Simulation summary

RuPt (P4/mmm); PET-OMat-S (machine-learned potential); average volume per atom 14.6 Å³/atom
Ba<sub>3</sub>HfTiSnO<sub>9</sub> (No. 156); PBEsol; average high-frequency dielectric constant 5.149; directionally averaged long-wavelength refractive index 2.269; refractive index difference n<sub>e</sub> − n<sub>o</sub> -0.012
SrAgSCl (No. 129), +2.4% strain along the [001] axis, no transverse cell relaxation; HSE06; theoretical energy band gap 2.07 eV
γ-titanium aluminide; EAM (force field) (remark: without LO-TO splitting); highest Γ-point phonon frequency 288 cm^-1
Sn<sub>6</sub>SiO<sub>8</sub> (No. 216); PBEsol; m<sub>e</sub>* 0.45 m0
Hf<sub>2</sub>Ga (No. 139); PET-OMAD-S (machine-learned potential); Voigt–Reuss–Hill shear modulus 34.70 GPa; E<sub>VRH</sub> 94.21 GPa; second-order elastic constant C<sub>11</sub> 128.3 GPa; second-order elastic constant C<sub>12</sub> 109.0 GPa; second-order elastic constant C<sub>13</sub> 100.4 GPa; second-order elastic constant C<sub>33</sub> 118.9 GPa
In<sub>4</sub>GaN<sub>5</sub> (No. 166); HSE06; theoretical energy band gap 1.34 eV; vs observed: Ga0.2In0.8N (alloy, P63mc): band gap 0.98 eV (film, 10 K, photoluminescence)
SrMg<sub>2</sub>Se<sub>3</sub> (No. 71), in the CaMg<sub>2</sub>Se<sub>3</sub> lattice; SG4; lowest zone-center optical phonon frequency (negative if imaginary) 65.62 cm^-1; average high-frequency dielectric constant 6.644; directionally averaged long-wavelength refractive index 2.578
K<sub>2</sub>BaSrI<sub>6</sub> (No. 146); PBEsol; static k value 6.2
Mn<sub>2</sub>SnTe<sub>4</sub> (No. 65); LDA (remark: not the ground state); K<sub>0</sub> 49 GPa
MgZrCu (P4/nmm); LDA; average DOS within approximately ±0.2 eV of the Fermi level 0.484 states/eV per atom
Cd<sub>3</sub>Ga<sub>3</sub>As<sub>3</sub>SeS<sub>2</sub> (No. 8); SevenNet-0 (machine-learned potential); formation energy from the elements -0.47 eV per atom
CuHg<sub>2</sub>AlSe<sub>4</sub> (No. 121); PBEsol+D3(BJ); maximum zone-centre vibrational frequency of the computational cell 354.5 cm^-1
CrTiSiC3 (P3m1), on the lattice of WTiSiC3; r2SCAN; magnetization M 0.33 μ_B/atom
CdSiP2 (I-42d), +1.5% uniaxial strain along [100], other dimensions held; PBEsol; strain energy E<sub>s</sub> 1.793 meV/atom; uniaxial stress (tension positive) 1.820 GPa
FeRhCo<sub>4</sub> (No. 38); PBEsol; theoretical density 9.769 g/cm^3; average nearest-neighbor distance 2.485 Å; lattice parameter a 4.072 Å; cell parameter along the b axis 7.573 Å; c-axis lattice parameter 4.349 Å; ⟨d<sub>NN</sub>⟩ (Co site, 12-fold coordination) 2.506 Å